crystal; symmetry; case; functional; remark; result; experiment
Sn2SO2; Cm, no. 8; -; rev-vdW-DF2; doubtful: it includes the strain energy of another functional's geometry; energy of mixing from Sn2O3 and Sn2S3 in the C2/m structure 43.19 meV/atom; -
TiMoS4; R3m, no. 160; lattice parameters set to ZrMoS4 values; rVV10; -; density of states within about 0.2 eV of the Fermi level 0.472 states/eV per atom; -
HfZr2Se3Te3; P31m, no. 157; -; vdW-DF3-opt1; -; volume 27 Å³/atom; -
TiNiAl2; P4/mmm, no. 123; -; DFT (LDA); -; "density of states within about 0.2 eV of the Fermi level 0.502 states/eV per atom; mean Fermi velocity 3.828 10⁵ m/s; Drude plasma energy (mean over directions) 4.387 eV; Drude plasma energy (in the basal plane) 4.361 eV; Drude plasma energy (along c) 4.438 eV; resistivity times mean free path, ρλ (mean over directions) 11.95 10⁻¹⁶ Ω m²"; -
SrCa3O4; P-43m, no. 215; -; rigid-ion Morse (force field); -; bulk modulus 69 GPa; -
fct FePt; -; external pressure of 12 GPa; MEAM (force field); without LO-TO splitting; highest zone-center phonon 253 cm-1; -
CdGa4P4Se; R3m; -; M06-2X; -; computed smallest direct gap 4.837 eV; -
BaSr3Pt4Ni4; Pmm2, no. 25; -; vdW-DF2; -; computed band gap 0.0 eV; -
ZnO; F-43m; -1.6% uniaxial strain along [110]; DFT-r2SCAN; -; lowest optical phonon at the zone centre (negative if imaginary) 387.9 cm⁻¹; -
TiNi2Si; P6_3/mmc, no. 194; lattice parameters set to ScNi2Si values; AM05; -; computed band gap 0.0 eV; -
V5Pd; Cmmm, no. 65; external pressure of 1.5 GPa; MACE-MPA-0 (machine-learned potential); without LO-TO splitting; highest zone-center phonon 253 cm-1; -
TaTi3Sb2P2; P3m1, no. 156; lattice parameters set to ZrTi3Sb2P2 values; DFT-HSE06; -; density of states within about 0.2 eV of the Fermi level 0.322 states/eV per atom; -
LiCa2La3Co3Cu3; C2, no. 5; -; PET-OMat-S (machine-learned potential); -; bulk modulus 42 GPa; -
TaCo2Sb2; P-3m1, no. 164; -; DFT-HSE06; without LO-TO splitting; highest zone-center phonon 263 cm-1; -
kotulskite (PdTe); P6_3/mmc, no. 194; -2.25% strain along [0001], no Poisson relaxation; HISS; -; computed band gap 0.0 eV; unstrained PdTe (P63/mmc): band gap = 0 eV (a metal, no gap)
Rb2CaCd2O4; C2/m, no. 12; -; MACE-MPA-0+D3(BJ) (machine-learned potential); -; lowest optical phonon at the zone centre (negative if imaginary) 65.94 cm⁻¹; -